Computed values

Crystal & Symmetry & System & Method & Remark & Calculated band-gap energy [eV] & measured \\
\hline
cubic Ni1 Se1 & F-43m, no. 216 & - & RPBE & - & 0.00 & - \\
trigonal Hf1 S6 Sn1 Zr1 & P3m1, no. 156 & - & PBE+D3(BJ) & - & 0.79 & - \\
rhombohedral Ir1 Ru1 Si4 & R-3m, no. 166 & (0001) biaxial strain, ε = +0.5% & PBE & - & 0.00 & - \\
tetragonal Cu1 F1 Ge1 P1 & P4/mmm, no. 123 & - & PBE & - & 0.00 & - \\
Ga3AsSb2 & I-4m2 & -1.5% biaxial strain in the (001) plane & LDA & - & 0.00 & - \\
hexagonal Ag1 La3 S7 Sn1 & P6$_3$, no. 173 & - & HSE06@PBE & - & 3.27 & - \\
hexagonal Mo1 Te4 W1 & P-6m2, no. 187 & uniaxial strain ∥ [1-100]: +0.8% & rVV10 & - & 0.71 & - \\
tetragonal perovskite BaTiO$_3$ & - & (100) biaxial strain, ε = +0.8% & PBEsol & - & 1.84 & BaTiO3 (P4mm): band gap 3.2 eV (undoped) \\
hexagonal Ga1 S1 Se1 Tl1 & P-6m2, no. 187 & uniaxial strain ∥ [11-20]: +3% & LDA & - & 0.00 & - \\
trigonal C2 K2 Pt1 & P-3m1, no. 164 & uniaxial strain ∥ [11-20]: +3% & HSE06@PBE & - & 1.67 & - \\
monoclinic Ge1 O8 Sn3 & P2, no. 3 & uniaxial strain ∥ [010]: +1% & HSE06@PBE & - & 3.00 & - \\
HfVO4 & Pc & -3% biaxial strain in the (001) plane, other dimensions held & PBEsol & - & 0.00 & - \\
WReS2Te2 & P-6m2 & - & rev-vdW-DF2 & - & 0.00 & - \\
hexagonal B2 N1 P1 & P-6m2, no. 187 & at 6 GPa & rev-vdW-DF2 & - & 0.41 & - \\
tetragonal Ba3 O7 Zr2 & I4/mmm, no. 139 & - & HSE06 & - & 4.63 & - \\
monoclinic Mg5 S1 Se5 Zn1 & Pm, no. 6 & - & PBEsol & - & 2.21 & - \\
scrutinyite (PbO$_2$) & - & (100) biaxial strain, ε = -1% & LDA & doubtful: it relaxed to a cell whose proportions differ from the given one's by over 8% & 0.00 & unstrained PbO2 (β, P42/mnm): optical gap 1.7 eV \\
tetragonal O5 Sb1 Ta1 & I4mm, no. 107 & - & PBE & - & 1.89 & - \\
rhombohedral B2 Mg1 O6 Zr1 & R-3, no. 148 & -2.25% equibiaxial strain in (0001), other strain components zero & PBEsol & - & 4.38 & - \\
cubic Cl6 Cu1 K2 La1 & Fm-3m, no. 225 & - & TASK & - & 2.66 & - \\
tetragonal Mg4 Se1 Te3 & P-4m2, no. 115 & (100) biaxial strain, ε = +1.5% & HSE06@PBE & - & 2.82 & - \\
orthorhombic As4 Fe4 K1 Na1 & Cmmm, no. 65 & spin polarisation off & LDA & - & 0.00 & - \\
Mn2AsCl & Cm & on the lattice of Mn2PCl & HSE06 & - & 0.00 & - \\
WMo3S4Se4 & P3m1 & - & HSE06@PBE & - & 0.89 & - \\
γ-Y2Si2O7 & P21/c & - & RPBE & - & 5.21 & - \\
cubic Ba2 Nb1 O6 Y1 & Fm-3m, no. 225 & (110) biaxial strain, ε = +1.5% & PBE & - & 2.89 & unstrained Ba2 Nb1 O6 Y1 (Fm-3m): band gap 3.8 eV (powder, diffuse reflectance) \\
trigonal Ag2 F6 Pt1 & P-3m1, no. 164 & - & GW (G0W0@PBE) & - & 3.88 & - \\
Cs2PbCdBr6 & Pmm2 & -1.2% uniaxial strain along [010] & r²SCAN+rVV10 & - & 1.22 & - \\
rhombohedral Al3 As5 Ga1 In1 & R3m, no. 160 & (0001) biaxial strain, ε = +0.75% & PBE & - & 0.30 & - \\
TaNbN2 & Imm2 & +3% biaxial strain in the (001) plane & HSE06@PBE & - & 0.96 & - \\
tetragonal Hf1 O5 W1 & I4mm, no. 107 & at 10 GPa & PBE & - & 1.77 & - \\
hexagonal Hf1 Mo1 N2 & P-6m2, no. 187 & (11-20) biaxial strain, ε = +1% & RPBE & - & 0.00 & - \\